triclinic MgTiO3 (magnesium titanium oxide) (P-1, #2) / MACE-MPA-0 (machine-learned potential) / volume 14.7 Å3/atom; vs experimental value: MgTiO3 (R-3): volume 10.26 Å³/atom (diffraction)
SrRuAlO6 (P312), (11-20) surface, 10.0 Å film / r2SCAN / magnetization M 0.11 μ_B/atom